DFT results

Within PET-OMAD-S (machine-learned potential), NiAuAg6In4 (space group Cm, #8) (ε_biax = -1% in the (010) plane) is found to have a cell volume per atom of 17 Å^3/atom.
ZnTiSn (space group P63/mmc) was studied in PBE, where its cell volume per atom equals 18 Å^3/atom.
Experiment gives unstrained PbZrO3 (Amm2) a volume of 14.36 Å³/atom (diffraction). Within PET-MAD-S 1.6 (machine-learned potential), PbZrO3 (space group Amm2, #38) (ε_biax = -1.5% in the (100) plane) is found to have a cell volume per atom of 14 Å^3/atom.
When unstrained MoN (P63mc) is measured, the volume is 10.01 Å³/atom (diffraction). WC-type MoN (+2% uniaxial deformation along [1-100]) was studied in PBE, where its cell volume per atom equals 10 Å^3/atom.
CuInAsCl (space group R3m, #160) was studied in MACE-MPA-0 (machine-learned potential), where its cell volume per atom equals 26 Å^3/atom.
YAl7N8 (space group P4/mmm) (at 4.5 GPa) was studied in PBEsol, where its cell volume per atom equals 9 Å^3/atom.
InGaB2N4 (space group I-4, #82) (under 10 GPa pressure) was studied in PET-MAD-S 1.6 (machine-learned potential), where its cell volume per atom equals 9 Å^3/atom.
AlSbP2Br2 (space group P2/m, #10) was studied in PBE, where its cell volume per atom equals 25 Å^3/atom.
Within GFN1-xTB (tight binding), Mo3ReS6Se2 (space group P3m1) (+4.5% biaxial strain in the (0001) plane) (remark: doubtful: it relaxed to a cell whose proportions differ from the given one's by over 8%) is found to have a cell volume per atom of 20 Å^3/atom.
CaZn3O4 (space group Amm2, #38) was studied in r2SCAN, where its cell volume per atom equals 14 Å^3/atom.
LiBiCl6 (space group R-3) was studied in PBEsol, where its cell volume per atom equals 25 Å^3/atom.
Within PET-MAD-S 1.6 (machine-learned potential), Ta2Nb3N5 (space group Cm, #8) (ε_biax = -1% in the (001) plane) is found to have a cell volume per atom of 11 Å^3/atom.
Measurements on unstrained CrPb2O5 (C2/m) find a volume of 16.27 Å³/atom (293 K, diffraction). Within LDA, phoenicochroite (CrPb2O5) (-0.8% uniaxial deformation along [100]) is found to have a cell volume per atom of 15 Å^3/atom.
Within PBEsol, normal spinel Mg2SnO4 is found to have a cell volume per atom of 11 Å^3/atom.
Within PBE+D3(BJ), MoReS4 (space group P-6m2, #187) (under 8 GPa pressure) is found to have a cell volume per atom of 15 Å^3/atom.
TlGaBi2 (space group P4/mmm, #123) (-0.8% uniaxial deformation along [100]) was studied in PET-OMat-S (machine-learned potential), where its cell volume per atom equals 30 Å^3/atom.
W3MoO12 (space group I4mm, #107) (+1% uniaxial deformation along [110]) was studied in PET-OMat-S (machine-learned potential), where its cell volume per atom equals 14 Å^3/atom.
Within PET-OMat-S (machine-learned potential), Zn4S2SeTe (space group P3m1) (P3m1 order with 20% unlike pairs) is found to have a cell volume per atom of 23 Å^3/atom.
Within PET-OMAD-S (machine-learned potential), ZnIn2SnO6 (space group P-6m2, #187) (under 1.5 GPa pressure) is found to have a cell volume per atom of 13 Å^3/atom.
Within PBE+U, Li4Fe3NiO8 (space group R-3m, #166) is found to have a cell volume per atom of 9 Å^3/atom.
SbGaS2Te (space group Imm2, #44) (under 3 GPa pressure) was studied in PET-OMAD-S (machine-learned potential), where its cell volume per atom equals 26 Å^3/atom.
Within rigid-ion Morse (force field), BaSrTi2O6 (space group Cm, #8) (ε_biax = +1.6% in the (010) plane) (remark: doubtful) is found to have a cell volume per atom of 13 Å^3/atom.
SbBN2 (space group P-3m1, #164) was studied in rev-vdW-DF2, where its cell volume per atom equals 14 Å^3/atom.
Within PET-OMat-S (machine-learned potential), TiMoN2 (space group P3m1, #156) (ε_biax = -1.2% in the (0001) plane) is found to have a cell volume per atom of 10 Å^3/atom.